Calculated properties

TaNbFe (Fmmm) by PBEsol -> Debye temperature Θ_D from the average sound velocity 301.4 K
HfRhGe (No. 62) by r2SCAN -> Debye temperature Θ_D from the average sound velocity 353.9 K [observed: HfRhGe (P-62m): Debye temperature 310 K (single crystal, calorimetric, low-temperature specific heat in 1 T)]
KBe4As3 (No. 123) by BEEF-vdW -> Debye temperature Θ_D from the average sound velocity 367.2 K
Al2Ga6P2Sb5As (No. 8) by PET-OMAD-S (machine-learned potential) -> Debye temperature Θ_D from the average sound velocity 279.1 K
AlW5 (No. 12) by PBEsol -> Debye temperature Θ_D from the average sound velocity 366.1 K
Ta4NbV3Fe4 (No. 10) by r2SCAN -> Debye temperature Θ_D from the average sound velocity 363.4 K
MnFeSi2 (No. 123) by PBEsol -> Debye temperature Θ_D from the average sound velocity 655.2 K
IrPt (No. 141) by r2SCAN -> Debye temperature Θ_D from the average sound velocity 349.3 K
B2NP (No. 31) by SOGGA11 -> Debye temperature Θ_D from the average sound velocity 1271 K
TaV2Ni6Mg3 (Cmmm) by PBEsol -> Debye temperature Θ_D from the average sound velocity 397.7 K
Rh2Cu3Pt3 (No. 21) by PBEsol -> Debye temperature Θ_D from the average sound velocity 329.6 K
RuCu11 (No. 12) by PBEsol -> Debye temperature Θ_D from the average sound velocity 367.2 K
Y2Fe2In (No. 65) by PBEsol -> Debye temperature Θ_D from the average sound velocity 302.6 K
ScIrCoGe (No. 216) by r2SCAN -> Debye temperature Θ_D from the average sound velocity 336.7 K
RbBe4As3 (P4/mmm) by PBEsol -> Debye temperature Θ_D from the average sound velocity 363.1 K
Au3Li7 (No. 12), in the Au3Ag7 lattice by PBEsol -> Debye temperature Θ_D from the average sound velocity 185.6 K
GaAlBP3 (Imm2) by MACE-MPA-0 (machine-learned potential) -> Debye temperature Θ_D from the average sound velocity 468.4 K
LiZn2AlSe4 (No. 82), in the LiCd2AlSe4 lattice by r2SCAN -> Debye temperature Θ_D from the average sound velocity 271.8 K
MgHgZnS3 (No. 156) by PBEsol -> Debye temperature Θ_D from the average sound velocity 242.1 K
Sn5Ge3Si2 (Imm2) by PET-MAD-S 1.6 (machine-learned potential) -> Debye temperature Θ_D from the average sound velocity 252.3 K
Pb2CdSnTe4 (No. 166) by r2SCAN -> Debye temperature Θ_D from the average sound velocity 164.9 K
Rb2TeCl4I2 (I4/m) by r2SCAN -> Debye temperature Θ_D from the average sound velocity 115.5 K
Y2Mg3Si2 (No. 12) by PBEsol -> Debye temperature Θ_D from the average sound velocity 445.5 K
Ag2ZnBr2I2 (No. 1) by HSE06 -> Debye temperature Θ_D from the average sound velocity 114.2 K